DFT results

When Mg2SiO4 in Fd-3m (-1% uniaxial strain along [001]) is calculated with rigid-ion Morse (force field), the volume per atom is 9.6 Å^3/atom. As measured, unstrained Mg2SiO4 (Fd-3m) has a volume of 9.36 Å³/atom (diffraction).